First-principles data

formula & symmetry & case & theory & calculated band-gap energy [eV] & measured \\
\hline
Hf1 Zr1 & P-6m2 & -3% (0001) biaxial strain & DFT (LDA) & 0.00 & - \\
In1 O2 Ta1 & R-3m & pressure: 10 GPa & DFT-PBE & 0.00 & - \\
Ge1 Hf5 N8 & I-4 & - & DFT-PBE & 1.81 & - \\
Nb1 O2 & Fm-3m & pressure: 6 GPa & WC & 0.00 & Nb1 O2 (I41/a) at ambient pressure: band gap = 0.88 eV \\
Hf1 O8 Ti2 Zr1 & Pmm2 & uniaxial ε_[001] = +3.6%, ε⊥ = 0 & HSE06+D3(BJ)-ATM & 3.66 & - \\
In & I4/mmm & - & optB88-vdW & 0.00 & band gap = 0 eV (a metal, no gap) \\
Al1 Ga1 In1 Sb3 & Imm2 & - & B3LYP & 1.18 & - \\
Al3 As4 Ga3 P2 & P3m1 & +2.25% shear deformation between [1-100] and [0001] & HSE06@PBE & 1.74 & - \\
2H-CuAlO2 & P63/mmc & -1.2% biaxial strain in the (0001) plane & GW (G₀W₀@PBE) & 2.95 & - \\
Al1 V1 & P-6m2 & +1.5% (0001) biaxial strain & DFT (LDA) & 0.00 & - \\
Mg2Zn3O5 & Imm2 & -0.5% biaxial strain in the (001) plane & HSE06@PBE & 3.21 & Zn0.6Mg0.4O (alloy, wurtzite, P63mc): optical gap = 4.35 eV (film, 298 K, direct-gap plot, excitonic edge, barrier layer, optical transmittance) \\
Al1 Ga1 N2 & P3m1 & - & DFT-r2SCAN & 3.40 & - \\
Ge1 O2 Pb1 & C2/m & pressure: 3 GPa & HSE06@PBE & 2.29 & - \\
Al2 O6 Sr1 Ti1 & P4/mmm & cell parameters taken from SrAl2ZrO6 & HSE06+D3(BJ)-ATM & 1.27 & - \\
As1 B2 Sb1 & P-4m2 & - & DFT-PBE & 0.82 & - \\
O9 Pb3 Sn1 Ti2 & Cm & +4.5% shear deformation between [001] and [010] & DFT-r2SCAN & 2.77 & - \\
WCrO6 & - & sheet & PBE+U & 1.04 & - \\
O8 Si1 Sn3 & Pmmm & +1% (010) biaxial strain & AM05 & 0.36 & - \\
Al8 As1 P7 & Pmm2 & +2% uniaxial strain parallel to [010] & DFT-r2SCAN & 1.74 & - \\
Al2 As1 P1 & P3m1 & -0.75% (0001) biaxial strain & HSE06@PBE & 1.96 & - \\
Ca2 Ge1 Zn1 & Fmmm & - & DFT-PBE & 0.00 & - \\
Hf1 O6 Si1 Zr1 & P2 & - & DFT-PBEsol & 4.72 & - \\
O5 Sn1 W1 & Cc & pressure: 4 GPa & HSE06@PBE & 3.40 & - \\
C1 N3 Nb4 & Pm-3m & - & DFT-r2SCAN & 0.00 & - \\
GeBi3SbS7 & P3m1 & - & HSE06@PBE & 1.12 & - \\
Heusler MnNi2Ge & Fm-3m & -1.5% uniaxial strain parallel to [001] & DFT-PBE & 0.00 & - \\
Nb1 S2 Se2 W1 & P-6m2 & pressure: 1.5 GPa & PBE+D3(BJ) & 0.00 & - \\
CuPt-ordered InAlP2 & - & pressure: 1 GPa & HSE06@PBE & 2.03 & In0.5Al0.5P (zincblende random alloy, F-43m): smallest direct gap = 2.6 eV (film, low-temperature optical absorption) \\
Bi1 Hf1 K1 O6 Sr1 & F-43m & - & PBE0@PBE & 3.63 & - \\
NbSiC2 & P3m1 & -2.4% uniaxial strain along [0001] & MS2 & 0.00 & - \\
SnSi4Ge5 & I-4 & -1.6% uniaxial strain along [001] & GFN1-xTB (tight binding) & 0.29 & - \\
Co1 Ir1 Ru1 Ta1 & Pmmm & -1.6% uniaxial strain parallel to [100] & DFT-r2SCAN & 0.00 & - \\